{"compound": "tetragonal Sr₂ScO₃Cl", "space_group": "#129", "system": "-3% uniaxial strain along [110]", "method": "HSE06 hybrid DFT", "calculated band-gap energy [eV]": 5.41}
{"compound": "orthorhombic ScInAuAl", "space_group": "#47", "system": "on the lattice of ScInGaAl", "method": "HSE06 hybrid DFT", "calculated band-gap energy [eV]": 0.00}
{"compound": "orthorhombic hafnium dioxide", "space_group": "#29", "system": "-3% biaxial strain in the (001) plane", "method": "r²SCAN0", "calculated band-gap energy [eV]": 7.14, "experiment": "unstrained HfO2 (P21/c): band gap = 5.9 eV"}
{"compound": "orthorhombic SrPtAgGe₂", "space_group": "#22", "method": "GGA-PBEsol", "calculated band-gap energy [eV]": 0.00}
{"compound": "rhombohedral BaPbSSe", "space_group": "#160", "method": "GGA-PBEsol", "calculated band-gap energy [eV]": 1.61}
{"compound": "rhombohedral LaClBrI", "space_group": "#160", "method": "BEEF-vdW", "calculated band-gap energy [eV]": 1.91}
{"compound": "M'-lutetium tantalate", "system": "on the lattice of InTaO4", "method": "HSE06 hybrid DFT", "calculated band-gap energy [eV]": 5.93}
{"compound": "triclinic MgCdZn₄Se₄STe", "space_group": "#1", "method": "MVS", "calculated band-gap energy [eV]": 2.88}